ordered MgTe0.75Se0.25 in P-43m | derived from a search for surface states (r²SCAN+rVV10) | surface-to-bulk band gap ratio (semilocal DFT) 96 %
monoclinic Cu2GeS3 | HSE06 | theoretical E_gap 1.18 eV; vs experimental value: band gap 1.59 eV (exciton photoluminescence)
Hg3Rb2Se4 in Ibam, face: (1 0 1) | r²SCAN+rVV10, with faces that a learned potential relaxed and DFT didn't | formation energy of a 5 nm nanoparticle from MLIP-relaxed slabs (no DFT relaxation) -0.637 eV/atom
Mg2BaGe2 in I4/mmm | r²SCAN | ΔEf -0.56 eV/atom
CoRu3Ga in Cm | r²SCAN | shear modulus G 95 GPa | tensile modulus 252 GPa
AlGeO3 in P-31m | a search for hops corrected in HSE06 (with a learned potential, which alone relaxed some or all structures) | HSE06 migration barrier of interstitial Cu along the lowest-energy path 0.145 eV
SnAgY in P-62m, (10-10)-oriented surface | r²SCAN | surface formation energy 1.22 J m⁻²
K3LaP2O8 in P2_1/m | a learned potential, on slabs that it relaxed and DFT didn't | average surface energy of the equilibrium crystal shape from slabs relaxed with a machine-learned potential rather than DFT 0.61 J m⁻² | surface area share of the dominant form in the equilibrium morphology (slabs relaxed by ML potential, not DFT) 33 % | equilibrium morphology flatness from MLFF-optimised slabs without DFT re-optimisation 1.6 | Wulff shape elongation (MLIP-relaxed slabs, no DFT relaxation) 1.08 | ECS sphericity from MLFF-relaxed slabs without DFT relaxation 0.849